According to DFT (PBEsol), a neutral S-on-Sn antisite in VSn3S8 (space group R-3m) (24-atom cell) has a density of states within about 0.4 eV of the Fermi level of 0.285 states/eV per atom, a spin polarisation near the Fermi level of 45.48 %, a net spin moment of the cell of 1.974 μB and a largest spin moment on one atom of 1.209 μB.
According to DFT (PBEsol), a (100)-oriented surface of Al5AsNP3 (space group Imm2) (film 7.5 angstroms in thickness) has a surface energy of 0.88 J/m2.
According to hybrid DFT (HSE06), Sc3InGa2Al4N10 (space group C2) has a mean distance from In to its 4 nearest neighbours of 2.139 Å and a mean distance from Sc to its 4 nearest neighbours of 2.073 Å.
According to r2SCAN+D3(BJ), a (101)-oriented surface of Ge3Nb4Ta (space group I4/mcm) (film 9.1 angstroms in thickness) has a density of states within about 0.2 eV of the Fermi level of 0.562 states/eV per atom.
At the DFT (PBEsol) level, a (100)-oriented surface of BiLaY (space group P4/nmm) (film 6.9 angstroms in thickness) shows a density of states within about 0.2 eV of the Fermi level of 1.785 states/eV per atom.
According to hybrid DFT (HSE06), a (110)-oriented surface of AuCuSi (space group F-43m) (film 10.1 angstroms in thickness) (remark: doubtful: it includes the strain energy of another functional's geometry) has a surface energy of 0.90 J/m2.
At the hybrid DFT (HSE06) level, a tantalum-on-zirconium substitution (TaZr) (site 2 of 3) in ordered Hf0.5Zr0.5C (space group P3m1) (on 1 of 9 sublattice sites) shows a density of states within about 0.4 eV of the Fermi level of 0.108 states/eV per atom.
At the DFT (PBEsol) level, a neutral Hf vacancy in HfSbTe (space group C2/m) (30-atom cell, from the pure elements) shows a formation energy of 3.36 eV.
At the DFT (PBEsol) level, the (100) surface of PrSF (space group P4/nmm) (5.8 Å film) shows a mean distance to the nearest neighbour of 2.503 Å, a distance between the film's outermost nuclei of 5.961 Å and a shortest distance between two atoms of 2.271 Å.
According to r2SCAN+SOC, a (010)-oriented surface of AuCa2Pt (space group Amm2) (film 3.9 angstroms in thickness) (remark: doubtful: it includes the strain energy of another functional's geometry) has a surface energy of 0.87 J/m2.
According to EAM (force field), Co4Cu3Ni3 (space group P3m1) has an elastic constant C44 of 52.94 GPa and a Poisson's ratio (Hill average) of 0.308.
According to hybrid DFT (HSE06), a (100)-oriented surface of Cu2O2Se2Sr2Zn (space group I4/mmm) (film 4.0 angstroms in thickness) has a surface energy of 0.74 J/m2.
At the hybrid DFT (HSE06) level, a cobalt-on-germanium substitution (CoGe) in kesterite-type Cu2GeTe4Zn (on 1 of 4 sublattice sites) (remark: doubtful: the moment doesn't fit the electron count, so bands are partly filled on this k-mesh) shows a computed gap between filled and empty levels of 0.000 eV, a net spin moment of the cell of 2.75 μB and a largest spin moment on one atom of 2.386 μB.
According to hybrid DFT (HSE06), the neutral aluminum vacancy (VAl) in AlGa6Mg (space group P4/mmm) (pure-element reservoirs, 32-atom supercell) (remark: doubtful: it includes the strain energy of another functional's geometry) has a formation energy of -0.13 eV.
At the r2SCAN+D3(BJ) level, a zinc-on-arsenic substitution (ZnAs) in Ag3AsS4 (space group Pmn21) (on 1 of 4 sublattice sites) shows a substitution energy of 0.95 eV.
According to DFT (r2SCAN), a neutral Si vacancy in Pt4GaSi (space group P4/mmm) (24-atom cell, from the pure elements) has a formation energy of 3.55 eV.
At the DFT (PBEsol) level, a (100)-oriented surface of In3Ni (space group P42/mnm) (film 16.9 angstroms in thickness) shows a work function of 4.24 eV.
According to r2SCAN+D3(BJ), the (11-20) surface of ZrPd2O6 (space group P-31m) (10.2 Å film) has an electron affinity of 6.38 eV.
According to MACE-MPA-0 (machine-learned potential), PtNi2CuAl2 (space group P4mm) has an elastic constant C11 of 162.6 GPa, an elastic constant C12 of 164.1 GPa, an elastic constant C13 of 162.3 GPa, an elastic constant C33 of 224.4 GPa and an elastic constant C44 of 106.3 GPa.
According to DFT (r2SCAN), neutral interstitial copper (Cu_i) in BaMnO8S2 (space group R-3) (36-atom simulation cell) has a computed widest gap near the Fermi level of 1.825 eV and a computed gap between filled and empty levels of 1.092 eV.
According to optB88-vdW, a (100)-oriented surface of In4SnTe5 (space group I4/mmm) (film 6.6 angstroms in thickness) has a density of states within about 0.2 eV of the Fermi level of 0.419 states/eV per atom.
At the r2SCAN+SOC level, a hafnium-on-zirconium substitution (HfZr) in MgZr2 (space group C2/m) (on 1 of 24 sublattice sites) shows a density of states within about 0.4 eV of the Fermi level of 0.739 states/eV per atom.
At the DFT (PBEsol) level, Ni2Si4TiV (space group I4/mmm) shows a density of states within about 0.4 eV of the Fermi level of 0.647 states/eV per atom.
According to r2SCAN+SOC, a magnesium-on-mercury substitution (MgHg) in cinnabar-type HgTe (doped with 8.33% magnesium) has a computed widest gap near the Fermi level of 0.852 eV and a computed gap between filled and empty levels of 0.852 eV. Measurements on undoped HgTe (zincblende, F-43m) find a band gap of 0.0 eV (298 K, zero-gap, direct).
At the DFT-LDA level, a tungsten-on-antimony substitution (WSb) (5-fold site) in stibnite (S3Sb2) (on 1 of 16 sublattice sites) shows a net spin moment of the cell of 2.96 μB and a largest spin moment on one atom of 1.807 μB.
At the DFT (PBEsol) level, a (110)-oriented surface of HfIr2Mg (space group Fm-3m) (film 4.5 angstroms in thickness) (remark: doubtful) shows a density of states within about 0.2 eV of the Fermi level of 0.372 states/eV per atom.
According to PET-OMat-S (machine-learned potential), Sc5RhGa4 (space group P4/mmm) (remark: without LO-TO splitting) has a highest zone-center phonon frequency of 265 cm-1.
According to DFT (r2SCAN), the neutral magnesium vacancy (VMg) (8-fold site) in ordered Mg0.8Zn0.2Cu (space group P4/mmm) (pure-element reservoirs, 40-atom supercell) has a formation energy of 1.67 eV.
According to hybrid DFT (HSE06), CrS3Sb (space group Pnma) has a computed widest gap near the Fermi level of 1.755 eV, a computed gap between filled and empty levels of 1.755 eV and a largest spin moment on one atom of 2.976 μB. When CrS3Sb (Pnma) is measured, the band gap is 0.9 eV (resistivity against temperature) and the ordered moment is 2.37 μB (for Cr, neutron powder diffraction).
According to HSEsol, a (100)-oriented surface of GePdY2 (space group P21/m) (film 10.8 angstroms in thickness) has a work function of 3.13 eV.
According to AM05, a selenium-on-antimony substitution (SeSb) (next to 1 Al and 3 In) in AlAsInSb (space group Pm) (on 1 of 6 sublattice sites) (remark: doubtful: it includes the strain energy of another functional's geometry) has a substitution energy of -0.50 eV.
According to HSE12s, a (100) film of AuBaNiSn2 (film thickness ~9 Å, plane indexed on the ordered lattice, Ge replacing the outermost Sn atoms) has a computed band gap of 0.00 eV.